Calculated properties

* hexagonal Mo<sub>3</sub>NbS<sub>8</sub> in No. 187, +1.5% uniaxial strain along [0001]: PBE+D2 density of states within about 0.4 eV of the Fermi level 0.188 states/eV per atom
* monoclinic ordered In<sub>0.5</sub>Al<sub>0.5</sub>As<sub>0.75</sub>Sb<sub>0.25</sub> in No. 6: DFT (r2SCAN) bulk modulus 61 GPa
* SnSi4C5 in Imm2, +1% biaxial strain in the (001) plane: GFN1-xTB (tight binding) volume 11.7 Å³/atom
* hexagonal GaTe: PBE+D3(BJ) (remark: without LO-TO splitting) highest zone-center phonon frequency 287 cm-1; vs expt.: GaTe (P63/mmc): highest zone-centre phonon = 287.1 cm⁻¹ (film, micro-Raman)
* rhombohedral GaInNSb in No. 160, +2% biaxial strain in the (0001) plane: MACE-MPA-0 (machine-learned potential) energy relative to the unstrained cell 5.017 meV/atom, mean in-plane stress, positive in tension 1.813 GPa
* chalcopyrite CuGaTe<sub>2</sub>: PBE0 calculated band gap 1.75 eV; vs expt.: band gap = 1.24 eV (chalcopyrite, direct)
* tetragonal ordered Ba<sub>0.5</sub>Ca<sub>0.5</sub>F<sub>2</sub> in No. 123, +3% biaxial strain in the (001) plane, other dimensions held: DFT (PBE) mean electron effective mass 0.58 m_e
* Co2PtNi9 in P4/mmm: PET-OMat-S (machine-learned potential) shear modulus (Hill average) 91.86 GPa, Young's modulus (Hill average) 238.6 GPa, elastic constant C11 273.6 GPa, elastic constant C12 156.6 GPa, elastic constant C13 161.2 GPa, elastic constant C33 272.6 GPa
* orthorhombic FeIP in No. 31: DFT (r2SCAN) formation energy 0.10 eV/atom
* trigonal C<sub>3</sub>CrTa<sub>2</sub> in No. 164: PET-OMat-S (machine-learned potential) bulk modulus 255 GPa
* tetragonal Ag<sub>2</sub>CuGa in No. 123, at 16 GPa: DFT (r2SCAN) density of states within about 0.2 eV of the Fermi level 0.265 states/eV per atom
* hcp Fe in No. 194, +1.5% biaxial strain in the (0001) plane: PET-MAD-S 1.6 (machine-learned potential) energy relative to the unstrained cell 7.578 meV/atom, mean in-plane stress, positive in tension 8.008 GPa
* cubic GeTe in No. 225: DFT (PBEsol) volume 25.8 Å³/atom; vs expt.: volume = 26.81 Å³/atom (diffraction)
* anatase TiO2 in I41/amd, +1.6% biaxial strain in the (100) plane, other dimensions held: LDA+U calculated smallest direct gap 2.645 eV; vs expt.: unstrained TiO2 (anatase, I41/amd): smallest direct gap = 3.5 eV
* STeW, sheet, -1% biaxial strain in its plane: DFT (PBEsol) calculated smallest direct gap 1.743 eV
* rhombohedral CNTiV in No. 160: DFT (r2SCAN) density of states within about 0.2 eV of the Fermi level 0.387 states/eV per atom, mean Fermi velocity 4.606 10⁵ m/s
* BaFeCoAs2 in I-4m2, +2% biaxial strain in the (001) plane: SCAN density of states within about 0.2 eV of the Fermi level 0.466 states/eV per atom
* hexagonal ordered Ge<sub>0.5</sub>Si<sub>0.5</sub>O<sub>2</sub> in No. 187, at 4 GPa: DFT (PBEsol) calculated band gap 4.19 eV
* B2 CoGa in No. 221, -3% biaxial strain in the (001) plane: PET-MAD-S 1.6 (machine-learned potential) lowest optical phonon at the zone centre (negative if imaginary) 245.7 cm⁻¹
* monoclinic ordered Zn<sub>0.5</sub>Hg<sub>0.5</sub>Se<sub>0.75</sub>Te<sub>0.25</sub> in No. 6, at 6 GPa: PET-MAD-S 1.6+D3(BJ) (machine-learned potential) volume 24.4 Å³/atom
* orthorhombic O<sub>6</sub>Pb<sub>2</sub>ScTa in No. 25: DFT (r2SCAN) (remark: doubtful) hole mass (harmonic mean over directions) 0.587 m_e
* monoclinic BrCsGeI<sub>2</sub> in No. 8: MACE-MPA-0 (machine-learned potential) bulk modulus 11 GPa
* cubic GaMo<sub>6</sub>Sb in No. 200: PET-OMAD-S (machine-learned potential) volume 15.5 Å³/atom
* trigonal AuIn<sub>2</sub>Sb<sub>3</sub> in No. 164: DFT (PBE) (remark: doubtful: it includes the strain energy of another functional's geometry) formation energy -0.01 eV/atom